According to r²SCAN+D3(BJ), S$_{6}$Te$_{2}$Zr (space group C2/m) (-3% isotropic strain within the (001) plane) has a volume per atom of 23.2 Å³/atom.
According to PET-MAD-S 1.6 (machine-learned potential), fluorite-type platinum dialuminide has a highest Γ-point phonon frequency of the simulation cell of 321.6 1/cm.
At the DFT-r2SCAN level, Na$_{2}$O$_{5}$Sn$_{2}$ (space group C2/m) shows an effective mass of electrons of 0.33 m_e.
According to DFT-PBEsol, IrPtSi$_{2}$ (space group Pmn2$_{1}$) has a near-Fermi-level density of states (DOS, window half-width ≈ 0.2 eV) of 0.132 states/eV per atom, a G$_{Hill}$ of 105.3 GPa, a VRH Young's modulus of 272.9 GPa, a Poisson's ratio from the Hill-averaged bulk and shear moduli of 0.295, an aggregate compressional wave velocity V$_{P}$ of 5.337 km/s and a shear sound speed (polycrystalline) of 2.875 km/s.
At the r²SCAN0 level, Cd$_{4}$HgSe$_{2}$Te$_{3}$ (space group Imm2) shows a calculated VBM–CBM gap of 1.81 eV.
According to HSE12+SOC, BaGaSi (space group Pmmm) has a volume per atom of 26.7 Å³/atom.
At the DFT-PBEsol level, CaMg3O4 (space group Cmmm) shows an incompressibility of 145 GPa.
According to DFT-r2SCAN, BaMg$_{3}$Rh$_{2}$ (space group P6/mmm) has a formation energy from the elements of -0.27 eV/atom.
At the HISS level, InGa3P3As (space group P3m1) shows a softest optical mode frequency at q = 0 (negative if unstable) of 57.61 1/cm.
At the DFT-r2SCAN level, CsK2ScP2O8 (space group P-3m1) (-2.4% uniaxial strain along [11-20]) shows a volume per atom of 14.7 Å³/atom. Experiment gives unstrained CsK2ScP2O8 (P-3m1) a volume of 14.72 Å³/atom (293 K, diffraction).
At the GFN1-xTB (tight binding) level, Cu$_{4}$I$_{5}$Li (space group R$\bar{3}$m) (remark: without LO-TO splitting) shows a maximum zone-center phonon frequency (no LO-TO splitting) of 297 1/cm.
According to DFT-PBEsol, Ag$_{4}$Cu (space group I4/mmm) has a formation energy from the elements of 0.04 eV/atom.